Calculated properties

Tl3S2 (space group Pm) by r2SCAN+rVV10 -> average volume per atom 29.0 Å^3/atom
NdOsBr (space group No. 164) by vdW-DF-cx -> average volume per atom 27.7 Å^3/atom
lithium potassium sulphate (space group No. 159) by r2SCAN+rVV10 -> average volume per atom 13.8 Å^3/atom; vs experimental value: KLiSO4 (P63): volume 14.12 Å³/atom (diffraction)
CaLaCrVO$_{6}$ (space group No. 7) by r2SCAN+rVV10 -> average volume per atom 11.2 Å^3/atom
barium selenate (space group No. 62) by DFT (r2SCAN) -> average volume per atom 15.8 Å^3/atom; vs experimental value: volume 15.63 Å³/atom (293 K, diffraction)
Y$_{2}$SeS$_{2}$ (space group No. 62) by DFT (r2SCAN) -> average volume per atom 22.7 Å^3/atom
CaCoF$_{5}$ (space group No. 15) by r2SCAN+U -> average volume per atom 14.2 Å^3/atom
D024 TiPd3 (space group P63/mmc) by DFT (r2SCAN) -> average volume per atom 14.8 Å^3/atom; vs experimental value: TiPd3 (Pm-3m): volume 13.94 Å³/atom (diffraction)
Ti2As (space group I4/mmm) by DFT (r2SCAN) -> average volume per atom 15.9 Å^3/atom
Y$_{2}$AuS (space group No. 63) by DFT-PBEsol -> average volume per atom 22.0 Å^3/atom
BaIn2Bi (space group Cmcm) by r2SCAN+rVV10 -> average volume per atom 33.9 Å^3/atom
Cs2SiP2 (space group Ibam) by DFT (r2SCAN) -> average volume per atom 33.4 Å^3/atom; vs experimental value: volume 32.66 Å³/atom (diffraction)
Hf$_{2}$Zr$_{2}$O (space group No. 164) by DFT (r2SCAN) -> average volume per atom 18.7 Å^3/atom
Nb$_{4}$FeP (space group No. 125) by DFT (r2SCAN) -> average volume per atom 15.8 Å^3/atom
LaV$_{3}$O$_{9}$ (space group No. 20) by DFT (r2SCAN) -> average volume per atom 16.2 Å^3/atom
BaRh5As3 (space group Cmcm) by DFT (r2SCAN) -> average volume per atom 17.8 Å^3/atom